Computed values

Nb₆GaSb (Pm3̄); r2SCAN meta-GGA; elastic constant (C11) 301 GPa; elastic constant (C12) 113 GPa; elastic constant (C44) 45.1 GPa
Rh4IrPt3 (C2/m); r2SCAN meta-GGA; elastic constant (C44) 165 GPa; elastic constant (C55) 126 GPa; elastic constant (C66) 167 GPa; elastic constant (C15) -24.5 GPa; elastic constant (C25) 1.4 GPa; elastic constant (C35) 23.9 GPa
Ho₂Cu(SO₄)₂(TeO₃)₂ (P1̄); r2SCAN meta-GGA; elastic constant (C44) 37.7 GPa; elastic constant (C55) 51.8 GPa; elastic constant (C66) 32.9 GPa; elastic constant (C14) 7.5 GPa; elastic constant (C15) 1.5 GPa; elastic constant (C16) 11.4 GPa
C₁₆H₁₄CuO₆ (P2₁/c); r²SCAN+rVV10; elastic constant (C46) -2.1 GPa
Ba3Zn2Ge4 (C2/m); r2SCAN meta-GGA; elastic constant (C46) -4.4 GPa
Sr₂EuRuO₆ (P2₁/c); r2SCAN meta-GGA; elastic constant (C46) 8.4 GPa
Zr(SeO3)2 (P21/c); r2SCAN meta-GGA; elastic constant (C44) 47.1 GPa; elastic constant (C55) 29.1 GPa; elastic constant (C66) 29.9 GPa; elastic constant (C15) 25.5 GPa; elastic constant (C25) 28.1 GPa; elastic constant (C35) 13.2 GPa
NiCu (Cm); r2SCAN meta-GGA; elastic constant (C46) 8.5 GPa
Ti₂Pd₂GaAl (P6̄m2); r2SCAN meta-GGA; elastic constant (C11) 281 GPa; elastic constant (C12) 122 GPa; elastic constant (C13) 91.9 GPa; elastic constant (C33) 188 GPa; elastic constant (C44) 35.6 GPa
Ba₅Mg₄Zn₄ (I4/m); r2SCAN meta-GGA; elastic constant (C16) 2.2 GPa
BiInO2 (P63/mmc); r2SCAN meta-GGA; elastic constant (C11) 199 GPa; elastic constant (C12) 90.5 GPa; elastic constant (C13) 66.0 GPa; elastic constant (C33) 299 GPa; elastic constant (C44) 19.6 GPa
SrMgGa (C2/m); r2SCAN meta-GGA; elastic constant (C44) 34.8 GPa; elastic constant (C55) 18.2 GPa; elastic constant (C66) 25.0 GPa; elastic constant (C15) -8.3 GPa; elastic constant (C25) 7.8 GPa; elastic constant (C35) -11.7 GPa
Rh₄Pt (Immm); r2SCAN meta-GGA; elastic constant (C11) 494 GPa; elastic constant (C12) 209 GPa; elastic constant (C13) 145 GPa; elastic constant (C22) 429 GPa; elastic constant (C23) 207 GPa; elastic constant (C33) 488 GPa
OsOCl₂ (Immm); r²SCAN+rVV10; elastic constant (C11) 160 GPa; elastic constant (C12) 19.6 GPa; elastic constant (C13) 26.6 GPa; elastic constant (C22) 529 GPa; elastic constant (C23) 10.7 GPa; elastic constant (C33) 30.9 GPa
NaGaCl4 (P212121); r²SCAN+rVV10; elastic constant (C11) 31.8 GPa; elastic constant (C12) 11.5 GPa; elastic constant (C13) 11.4 GPa; elastic constant (C22) 29.1 GPa; elastic constant (C23) 10.1 GPa; elastic constant (C33) 24.3 GPa
PdAu4In (C2/m); r2SCAN meta-GGA; elastic constant (C11) 155 GPa; elastic constant (C12) 125 GPa; elastic constant (C13) 128 GPa; elastic constant (C22) 169 GPa; elastic constant (C23) 142 GPa; elastic constant (C33) 180 GPa
BaAsF (Cmcm); r²SCAN+rVV10; elastic constant (C44) 28.9 GPa; elastic constant (C55) 25.6 GPa; elastic constant (C66) 36.7 GPa
yttrium gallium garnet (Y₃Ga₅O₁₂); r2SCAN meta-GGA; elastic constant (C11) 288 GPa; elastic constant (C12) 119 GPa; elastic constant (C44) 93.9 GPa; vs measured: C11 290.3 GPa (garnet, single crystal, 300 K), C12 117.3 GPa (ultrasonic velocities), C44 95.5 GPa (garnet)
MoNi₆Pt (Fmmm); r2SCAN meta-GGA; elastic constant (C44) 139 GPa; elastic constant (C55) 56.0 GPa; elastic constant (C66) 146 GPa
C4H3N2O3PZn (P21/c); r²SCAN+rVV10; elastic constant (C11) 81.2 GPa; elastic constant (C12) 10.9 GPa; elastic constant (C13) 40.9 GPa; elastic constant (C22) 21.5 GPa; elastic constant (C23) 23.7 GPa; elastic constant (C33) 113 GPa
FeCoGa (P3̄m1); r2SCAN meta-GGA; elastic constant (C11) 266 GPa; elastic constant (C12) 127 GPa; elastic constant (C13) 68.2 GPa; elastic constant (C33) 347 GPa; elastic constant (C44) 47.9 GPa; elastic constant (C14) -47.4 GPa
Y₂Pd₄Ga₃Ge (P4̄m2); r2SCAN meta-GGA; elastic constant (C11) 145 GPa; elastic constant (C12) 92.2 GPa; elastic constant (C13) 111 GPa; elastic constant (C33) 157 GPa; elastic constant (C44) 45.5 GPa; elastic constant (C66) 28.5 GPa
AuAs2 (C2/c); r2SCAN meta-GGA; elastic constant (C44) 32.7 GPa; elastic constant (C55) 45.3 GPa; elastic constant (C66) 16.5 GPa; elastic constant (C15) -18.3 GPa; elastic constant (C25) -24.0 GPa; elastic constant (C35) -26.3 GPa
CuCrO₂ (C2/m); r²SCAN+U; elastic constant (C44) 31.9 GPa; elastic constant (C55) 32.0 GPa; elastic constant (C66) 76.4 GPa; elastic constant (C15) 4.6 GPa; elastic constant (C25) -2.7 GPa; elastic constant (C35) 0.7 GPa